| Crystal | Space group | System | observed | Theory | Remark | Result |
|---|---|---|---|---|---|---|
| Ba₅P₄ | Cmce | - | - | GGA-PBEsol | - | enthalpy of formation -1.09 eV per atom |
| KLiGa2S4 | I-4 | - | - | PET-OMAD-S (machine-learned potential) | - | c44 16.91 GPa; isotropic Poisson ratio (VRH) 0.329; aggregate compressional wave velocity V_P 4.024 km/s; v_t (polycrystal) 2.031 km/s; Θ_D (elastic) 240.2 K |
| GaZn₃Sr | I4mm | - | - | HSE12 | - | near-Fermi-level density of states (DOS, window half-width ≈ 0.2 eV) 0.362 states/eV per atom |
| KCsH₂Br₄ | I422 | - | - | LDA | - | lowest ω_opt(Γ) (< 0 if imaginary) 26.28 1/cm |
| InPO₄ | I4₁/amd | - | - | r²SCAN | - | orientationally averaged effective hole mass (harmonic average) 4.296 m_0; isotropic shear modulus μ (Hill approximation) 68.33 GPa; Young's modulus (Voigt–Reuss–Hill average) 179.8 GPa; c11 262.6 GPa; c12 43.87 GPa; c13 133.8 GPa |
| Al₄GaN₅ | Imm2 | - | - | r2SCAN+D3(BJ)-ATM | - | ε_s 8.3 |
| IrGe | P213 | - | - | WC | - | near-Fermi-level density of states (DOS, window half-width ≈ 0.2 eV) 0.176 states/eV per atom |
| ZrCs₂Br₅I | I4mm | +1.6% biaxial strain in the (100) plane | - | GGA-PBEsol | - | strain-induced change in total energy 1.187 meV/atom; average in-plane stress (tensile positive) 0.313 GPa |
| FeSi-type AlPt | - | +1.2% uniaxial strain along [111] | - | r²SCAN | without LO-TO splitting | highest Γ-point phonon frequency 340 1/cm |
| ZrGeO₄ | Cmmm | - | - | GGA-PBEsol | - | orientationally averaged effective hole mass (harmonic average) 1.691 m_0; isotropic shear modulus μ (Hill approximation) 107.0 GPa; Young's modulus (Voigt–Reuss–Hill average) 275.9 GPa; isotropic Poisson ratio (VRH) 0.289; aggregate compressional wave velocity V_P 7.977 km/s |
| LaLu4AgS8 | R3m | - | - | LAK | doubtful: it includes the strain energy of another functional's geometry | enthalpy of formation -2.12 eV per atom |
| Ag₃SbTe₄ | I-42m | - | - | r2SCAN+D3(BJ) | - | near-Fermi-level density of states (DOS, window half-width ≈ 0.2 eV) 0.142 states/eV per atom |
| ZnNiSc₂ | Amm2 | on the lattice of Y2NiZn | - | SevenNet-l3i5 (machine-learned potential) | - | lowest ω_opt(Γ) (< 0 if imaginary) 33.43 1/cm |
| Al₂GaN₃ | I4/mmm | - | - | PET-OMat-S (machine-learned potential) | - | average κ_L at 300 K 20.28 W m⁻¹ K⁻¹; lattice thermal conductivity perpendicular to the c axis at 300 K 22.35 W m⁻¹ K⁻¹; κ_L along the c axis at 300 K 16.14 W m⁻¹ K⁻¹; mean phonon thermal conductivity κ_ph at 300 K, excluding phonon-isotope scattering 20.40 W m⁻¹ K⁻¹ |
| PbTe₂ | Pa-3 | - | - | rev-vdW-DF2 | - | average volume per atom 39.6 Å^3/atom |
| Al₆BAs₇ | R3m | - | - | GGA-PBEsol | - | lowest ω_opt(Γ) (< 0 if imaginary) 39.20 1/cm |
| S | C2221 | +1.5% biaxial strain in the (001) plane, other dimensions held | - | rev-vdW-DF2 | - | theoretical E_g (direct) 1.822 eV |
| ZnHg₂Se₂Te | I-4m2 | - | - | LDA | without LO-TO splitting | highest Γ-point phonon frequency 200 1/cm |
| Co₄Pd₃Ni | C222 | - | - | r2SCAN+rVV10 | - | average volume per atom 12.4 Å^3/atom |
| SnPb₂SSe₂ | Imm2 | - | - | r²SCAN | - | a-axis lattice constant 4.276 Å; lattice parameter b 6.060 Å; cell length c 12.96 Å; crystal density 7.152 g cm⁻³; average nearest-neighbor distance 2.929 Å |
| AlNbO4 | F-43m | - | - | PET-OMAD-S (machine-learned potential) | - | lowest ω_opt(Γ) (< 0 if imaginary) 39.18 1/cm |
| Ga₄Ti₂Lu | I4/mmm | +3.6% uniaxial strain along [001] | - | PET-OMAD-S (machine-learned potential) | without LO-TO splitting | highest Γ-point phonon frequency 281 1/cm |
| Rb2SrCd2S4 | C2/m | +2% biaxial strain in the (001) plane | - | PET-OMAD-S (machine-learned potential) | - | strain-induced change in total energy 4.118 meV/atom; average in-plane stress (tensile positive) 1.154 GPa |
| CuAgCaSi₂ | I-4m2 | - | - | PET-MAD-S 1.6 (machine-learned potential) | - | enthalpy of formation -0.32 eV per atom |
| CoGe2 | Cmce | - | - | r²SCAN | - | lowest ω_opt(Γ) (< 0 if imaginary) 117.2 1/cm |
| AlGa₃InAs₂Sb₃ | Cm | at 6 GPa | - | r²SCAN | without LO-TO splitting | highest Γ-point phonon frequency 362 1/cm |
| Sn₂Ag₄S₂Te₃Se | P1 | - | - | LDA | - | average volume per atom 27.6 Å^3/atom |
| Pd₂CoSc₃ | P4/mmm | - | - | r²SCAN | without LO-TO splitting | highest Γ-point phonon frequency 269 1/cm |
| SnGe5Si2 | Cmm2 | +1.5% biaxial strain in the (001) plane | - | HISS+SOC | - | theoretical E_g (direct) 0.703 eV; strain-induced change in total energy 4.779 meV/atom; average in-plane stress (tensile positive) 2.181 GPa |
| Ba₂Sb | Fm-3m | - | - | GGA-PBEsol | - | B_0 27 GPa |
| RuGe | R-3m | on the lattice of PtGe | - | r²SCAN | - | average nearest-neighbor distance 2.572 Å; average distance from the Ru site to its 7 nearest neighbors 2.608 Å |
| 2H-Ge | - | +2% uniaxial strain along [1-100] | unstrained Ge (Fd-3m): volume = 22.64 Å³/atom (298 K, diffraction) | Tersoff (force field) | - | average volume per atom 22.9 Å^3/atom |